r²SCAN+rVV10 gives InTe [R$\bar{3}$m, no. 166] a cell volume per atom of 35.9 Å³ per atom. As measured, InTe (Fm-3m) has a volume of 29.22 Å³/atom (diffraction).
r2SCAN predicts that InAu$_{5}$Cu [P2$_{1}$/m, no. 11] has a cell volume per atom of 17.2 Å³ per atom.
r2SCAN predicts that CdCuLiGeS$_{4}$ [Pna2$_{1}$, no. 33] has a cell volume per atom of 20.6 Å³ per atom.
r2SCAN gives Ga$_{2}$RuMg [P2$_{1}$/c, no. 14] a cell volume per atom of 16.5 Å³ per atom.
r2SCAN gives Ag$_{5}$Os$_{6}$Re$_{3}$Hf$_{12}$ [Cmmm, no. 65] a cell volume per atom of 17.6 Å³ per atom.
r2SCAN gives Pt$_{3}$NiCs$_{2}$Ge$_{4}$ [C222, no. 21] a cell volume per atom of 25.2 Å³ per atom.
r2SCAN gives Li3Ti6B14 [R-3m] a cell volume per atom of 9.6 Å³ per atom.
HSE06 gives Lu$_{2}$TeSIBr [P2$_{1}$/m, no. 11] a cell volume per atom of 38.8 Å³ per atom.